First-principles data

We ran HISS on GdCuAl$_4$Ge$_2$ (C2/m, No. 12) and found that its net magnetic moment is 0.88 μB per atom.

We ran r2SCAN+rVV10 on a (100) slab of HfFe$_4$Ge$_2$ (P4$_2$/mnm, No. 136) (6.9 Å film) and found that its net magnetic moment is 1.57 μB per atom.

When a (100) slab of CaMnIrGe$_2$ (I$\bar{4}$m2, No. 119) (6.0 Å film) is calculated with hybrid DFT (HSE06), the net magnetic moment is 0.78 μB per atom.

When a (10$\bar{1}$0) slab of Fe$_2$Co$_2$PtNi (P$\bar{3}$m1, No. 164) (7.0 Å film) is calculated with WC (remark: doubtful: the cells may differ in a second way, such as a distortion that only some of them made, so their differences needn't come from the stated change), the net magnetic moment is 1.62 μB per atom.

When MoPO4F (C2/c) is calculated with WC, the net magnetic moment is 0.29 μB per atom.

When a (100)-oriented slab of Zr$_2$Ge (about 10 Å thick, with Ti for the outermost Zr) is calculated with DFT (r2SCAN), the net magnetic moment is 0.30 μB per atom.

When a (100) slab of Mn$_4$CuO$_8$ (C2/m, No. 12) (7.6 Å film) is calculated with DFT-PBEsol, the net magnetic moment is 0.99 μB per atom.

When MgY$_2$CrB (P4/mmm, No. 123) is calculated with DFT (r2SCAN), the net magnetic moment is 0.55 μB per atom.

When Co$_5$Cu$_2$ (Immm, No. 71) is calculated with DFT-PBEsol, the net magnetic moment is 1.14 μB per atom.

When YFe$_2$Ge$_2$ (I4/mmm, No. 139) is calculated with DFT (r2SCAN), the net magnetic moment is 0.91 μB per atom.

When Fe$_2$Co$_3$NiPd$_2$ (P$\bar{1}$, No. 2) is calculated with DFT-PBEsol, the net magnetic moment is 1.46 μB per atom.

When a (11$\bar{2}$0) slab of NiAgCu$_2$ (R$\bar{3}$m, No. 166) (3.9 Å film) is calculated with DFT (LDA), the net magnetic moment is 0.11 μB per atom.

When the (100) surface of Mn2CrCGe (I4/mcm) (10.4 Å film) is calculated with DFT (r2SCAN), the net magnetic moment is 1.34 μB per atom.

We ran hybrid DFT (HSE06) on a (010) slab of NbVSb$_4$ (Cm, No. 8) (3.6 Å film) and found that its net magnetic moment is 0.25 μB per atom.

When a (0001) film of Li (about 15 Å thick, with Mn for the outermost Li) is calculated with DFT (r2SCAN), the net magnetic moment is 1.48 μB per atom.

When Co$_2$Pt$_2$Ni$_5$ (C2/m, No. 12) is calculated with r2SCAN+rVV10, the net magnetic moment is 0.94 μB per atom.

We ran DFT-PBEsol on a (110) slab of TiRuFeAl (F$\bar{4}$3m, No. 216) (6.3 Å film) and found that its net magnetic moment is 0.26 μB per atom.

We ran DFT (LDA) on CrPO$_5$ (P4/n, No. 85) and found that its net magnetic moment is 0.14 μB per atom.

We ran hybrid DFT (HSE06) on a (110)-oriented slab of K$_2$CuO$_2$ (about 11 Å thick (on the ordered crystal's own axes), with Co for the outermost Cu) and found that its net magnetic moment is 0.40 μB per atom.

When a (10$\bar{1}$0) slab of Ti$_2$Cu$_3$Si (P6$_3$/mmc, No. 194) (8.4 Å film) is calculated with DFT (r2SCAN), the net magnetic moment is 0.47 μB per atom.

We ran DFT (r2SCAN) on a (010) slab of Na$_2$Li$_2$NpO$_5$ (Cm, No. 8) (4.5 Å film) and found that its net magnetic moment is 0.10 μB per atom.

We ran DFT (LDA) on a (0001) slab of D019 Co$_3$Pt (8.2 Å film) and found that its net magnetic moment is 1.42 μB per atom.

We ran HSEsol on a (110) slab of Cs$_2$NaCrF$_6$ (Fm$\bar{3}$m, No. 225) (12.2 Å film) and found that its net magnetic moment is 0.30 μB per atom.

When a (001) slab of AgCuF$_3$ (Pnma, No. 62) (8.3 Å film) is calculated with hybrid DFT (HSE06) (remark: doubtful), the net magnetic moment is 0.20 μB per atom.

When a (010) slab of AgNi$_2$GaF$_8$ (Cmmm, No. 65) (10.1 Å film) is calculated with HISS, the net magnetic moment is 0.33 μB per atom.

We ran DFT-PBEsol on Ta$_2$VO$_6$ (C2/m, No. 12) and found that its net magnetic moment is 0.33 μB per atom.

When Ni$_4$Zn (I4/m, No. 87) is calculated with hybrid DFT (HSE06), the net magnetic moment is 0.53 μB per atom.

When Ir$_4$Pt$_2$Al$_3$Co$_3$ (I4/mmm, No. 139) is calculated with DFT (r2SCAN) (remark: doubtful: it relaxed to a cell whose proportions differ from the given one's by over 8%), the net magnetic moment is 0.64 μB per atom.

When rhombohedral perovskite LaNiO$_3$ is calculated with hybrid DFT (HSE06), the net magnetic moment is 0.20 μB per atom.

When a (001) slab of CrRh$_2$Te$_4$ (C2/m, No. 12) (5.9 Å film) is calculated with HISS, the net magnetic moment is 0.57 μB per atom.

We ran DFT-PBEsol on the (001) surface of Fe3Pt2Pd (P2/m) (13.0 Å film) and found that its net magnetic moment is 1.64 μB per atom.

When EuC$_2$ (I4/mmm, No. 139) is calculated with r2SCAN+SOC, the net magnetic moment is 2.24 μB per atom. Measurements on EuC2 (C2/c) find a saturation moment per atom of 2.233 μB (ceramic, 2.5 K, vibrating sample magnetometry up to 14 T).